BaY2CuO5 (Pnma): calculated and measured properties

Volume
- calculated, r2SCAN+U: 13.7 Å³/atom
- calculated, LDA: 12.97 Å³/atom
- calculated, PBEsol: 13.39 Å³/atom
- calculated, RPBE: 14.48 Å³/atom
- calculated, BLYP: 14.59 Å³/atom
- calculated, HSE06: 13.63 Å³/atom
- calculated, PBE0: 13.63 Å³/atom
- calculated, r2SCAN: 13.68 Å³/atom
- calculated, r2SCAN+rVV10: 13.53 Å³/atom
- calculated, PBE+D3: 13.65 Å³/atom
- calculated, revPBE: 14.35 Å³/atom
- calculated, HSEsol: 13.23 Å³/atom
- calculated, r2SCAN+D4: 13.58 Å³/atom
- calculated, PBE: 14.01 Å³/atom
- measured: 13.66 Å³/atom (diffraction)
- measured: 13.64 Å³/atom (293 K, diffraction)

Static dielectric constant
- calculated, PBEsol: 21.1
- calculated, revPBE+D3: 20.8
- calculated, r2SCAN+rVV10, with HSE06's ε∞: 16.7
- calculated, RPBE: 25.5
- calculated, LDA: 21
- calculated, r2SCAN+D3, with HSE06's ε∞: 17
- calculated, PBE+D3: 20.9
- calculated, r2SCAN and HSE06: 17.6
- calculated, revPBE: 24.7
- calculated, BLYP: 24.6
- calculated, r2SCAN+D4, with HSE06's ε∞: 17.3
- calculated, r2SCAN, with HSE06's ε∞: 17.6
- measured: 9.4 (ceramic, at 12 GHz)
- measured: 8.3 (ceramic, microwave frequency, CIP sample)
- measured: 8.29 (ceramic, at 1 MHz and 10 MHz, sintered density 5.04 g/cm3)

Density
- calculated, r2SCAN+U: 6.18 g/cm³
- calculated, r2SCAN: 6.19 g/cm³
- measured: 6.197 g/cm³ (orthorhombic)
- measured: 6.22 g/cm³ (single crystal, X-ray density, single-crystal X-ray diffraction)

Curie-Weiss temperature
- calculated, r2SCAN+U: -25 K
- measured: -35 K (green phase, static magnetic susceptibility)

Formation energy
- calculated, HSE06: -2.83 eV/atom
- calculated, r2SCAN0: -3.061 eV/atom
- calculated, PBE: -2.689 eV/atom
- calculated, LDA: -3.052 eV/atom
- calculated, r2SCAN+rVV10: -3.056 eV/atom
- calculated, B3LYP: -2.984 eV/atom
- calculated, r2SCAN+U: -3.067 eV/atom
- calculated, r2SCAN: -2.987 eV/atom
- calculated, r2SCAN+D3: -3.033 eV/atom
- calculated, revPBE+D3: -2.697 eV/atom
- calculated, r2SCANh: -3.016 eV/atom
- calculated, PBEsol: -2.79 eV/atom
- calculated, RPBE: -2.516 eV/atom
- calculated, PBE0: -2.853 eV/atom
- measured: -2656 kJ/mol, or -3.059 eV/atom (formation enthalpy, orthorhombic Pnma, 298 K, dissolution calorimetry)

Young's modulus
- calculated, r2SCAN: 180 GPa
- measured: 213 GPa